{"formula": "CdI2-type germanium(II) iodide", "sg": "P-3m1, No. 164", "xc": "r2SCAN-L", "volume per atom [Å3/atom]": 38.0, "expt.": "GeI2 (P-6m2): volume = 32.94 Å³/atom (diffraction)"}
{"formula": "thallium bismuth ditelluride", "sg": "R-3m, No. 166", "xc": "SCAN", "volume per atom [Å3/atom]": 34.9}
{"formula": "Cu2MnAl Heusler alloy", "sg": "Fm-3m, No. 225", "xc": "MS2", "volume per atom [Å3/atom]": 12.7, "expt.": "volume = 13.17 Å³/atom (diffraction)"}
{"formula": "C15 ZrV2", "sg": "Fd-3m, No. 227", "xc": "r2SCAN+D3", "volume per atom [Å3/atom]": 16.6, "expt.": "volume = 17.01 Å³/atom (diffraction)"}
{"formula": "barium manganese arsenide", "sg": "I4/mmm, No. 139", "xc": "vdW-DF-cx", "volume per atom [Å3/atom]": 21.2}
{"formula": "rock-salt ytterbium(III) phosphide", "xc": "vdW-DF2", "volume per atom [Å3/atom]": 24.1, "expt.": "volume = 21.39 Å³/atom (diffraction)"}
{"formula": "EuZn2P2", "sg": "P-3m1, No. 164", "xc": "AM05", "volume per atom [Å3/atom]": 18.8}
{"formula": "pyrite-type manganese ditelluride", "xc": "PBE0", "volume per atom [Å3/atom]": 28.5, "expt.": "volume = 27.89 Å³/atom (diffraction)"}
{"formula": "H-phase Ti2CS", "xc": "revTPSS", "volume per atom [Å3/atom]": 12.3, "expt.": "volume = 12.49 Å³/atom (diffraction)"}
{"formula": "CuAl2-type iron digermanide", "xc": "optB88-vdW", "volume per atom [Å3/atom]": 14.4}
{"formula": "strontium iron arsenide", "sg": "I4/mmm, No. 139", "xc": "r2SCAN+rVV10", "volume per atom [Å3/atom]": 19.6, "expt.": "volume = 19.04 Å³/atom (diffraction)"}
{"formula": "rutile iron difluoride", "xc": "LAK", "volume per atom [Å3/atom]": 12.3, "expt.": "volume = 12.16 Å³/atom (diffraction)"}
{"formula": "FeB-type hafnium monosilicide", "xc": "LAK", "volume per atom [Å3/atom]": 17.3, "expt.": "volume = 16.97 Å³/atom (diffraction)"}
{"formula": "rock-salt PbTe", "sg": "Fm-3m", "xc": "SCAN", "volume per atom [Å3/atom]": 34.2, "expt.": "volume = 29.18 Å³/atom (diffraction)"}
{"formula": "spinel cadmium indium oxide", "sg": "Fd-3m, No. 227", "xc": "DFT (PBEsol)", "volume per atom [Å3/atom]": 13.8, "expt.": "volume = 13.75 Å³/atom (diffraction)"}
{"formula": "NiAs-type PtSn", "sg": "P63/mmc", "xc": "PBE+D3", "volume per atom [Å3/atom]": 20.2, "expt.": "volume = 19.78 Å³/atom (diffraction)"}
{"formula": "celestite (strontium sulphate)", "xc": "PBE+D3", "volume per atom [Å3/atom]": 13.0, "expt.": "volume = 12.78 Å³/atom (diffraction)"}
{"formula": "alpha-potassium lutetium double tungstate", "xc": "PBE+D3", "volume per atom [Å3/atom]": 13.0, "expt.": "volume = 12.78 Å³/atom (293 K, diffraction)"}
{"formula": "rock-salt NaCl", "sg": "Fm-3m, No. 225", "xc": "optB86b-vdW", "volume per atom [Å3/atom]": 22.1, "expt.": "volume = 21.99 Å³/atom (293 K, diffraction)"}
{"formula": "B1 calcia", "xc": "DFT (PBEsol)", "volume per atom [Å3/atom]": 13.5, "expt.": "volume = 13.95 Å³/atom (298 K, diffraction)"}
{"formula": "wurtzite zinc monoxide", "sg": "P63mc, No. 186", "xc": "SCAN", "volume per atom [Å3/atom]": 11.8, "expt.": "volume = 11.90 Å³/atom (293 K, diffraction)"}
{"formula": "neodymium tetraboride", "sg": "P4/mbm, No. 127", "xc": "MS2", "volume per atom [Å3/atom]": 10.6, "expt.": "volume = 10.56 Å³/atom (diffraction)"}
{"formula": "skutterudite rhodium triarsenide", "xc": "PBE0", "volume per atom [Å3/atom]": 18.9, "expt.": "volume = 18.86 Å³/atom (diffraction)"}
{"formula": "B19 TiPd", "sg": "Pmma, No. 51", "xc": "optB86b-vdW", "volume per atom [Å3/atom]": 15.3, "expt.": "TiPd (Pm-3m): volume = 16.08 Å³/atom (diffraction)"}